Calculated properties

With PET-OMat-S (machine-learned potential), we obtain for CuCrTe2 (P-3m1) a bulk modulus B of 65 GPa.
With GFN1-xTB (tight binding), we obtain for Pt (platinum) (No. 225) (at 4.5 GPa) an atomic volume of 16.9 Å3/atom. Measurements on Pt (Fm-3m) at ambient pressure find a volume of 15.09 Å³/atom (diffraction).
Calculations on InGa2AsSb2 (No. 119) ([001], [110] shear strain component = +1.5%) with DFT-PBEsol yield a calculated band-gap energy of 0.00 eV.
Calculations on MnS (manganese sulfide) (No. 36) with WC yield a net magnetization of 0.00 μ_B/atom.
With DFT (LDA), we obtain for Ag3Cu3In2 (Pm) a crystal density of 10.16 g cm⁻³, an avg. NN distance rNN of 2.676 Å, a unit-cell parameter a of 4.917 Å, a unit cell dimension b of 4.464 Å, a unit-cell parameter c of 5.546 Å and a β (conventional cell) of 92.31 deg.
Calculations on PbGeSi4N8 (No. 160) with DFT (LDA) yield a calculated lowest direct bandgap of 1.095 eV.
With DFT-PBEsol, we obtain for ZnCd2MgSe4 (No. 8) (cell parameters taken from MgCd2ZnS4) a calculated band-gap energy of 1.23 eV.
With DFT-PBEsol, we obtain for Al3Ni2Co2 (No. 166) ((0001) biaxial strain, ε∥ = +2.4%, ε⊥ = 0) a calculated band-gap energy of 0.00 eV.
With DFT-r2SCAN, we obtain for SnSi11 (No. 21) ((001) biaxial strain, ε = +1.5%) a distance from Sn to its farthest first-shell neighbor of 2.819 Å and a strain along the (001) plane normal of -1.017 %.
Calculations on PbCdF4 (P4/mmm) with GLLB-SC yield a me* of 0.58 m_e.
With PBEsol+D3(BJ), we obtain for GaInSe2 (No. 160) ((0001) biaxial strain, ε = -1%) a calculated lowest direct bandgap of 0.468 eV.
Calculations on brannerite-type cadmium metavanadate ((010) biaxial strain, ε∥ = +3%, ε⊥ = 0) with DFT-PBEsol yield a me* of 1.81 m_e.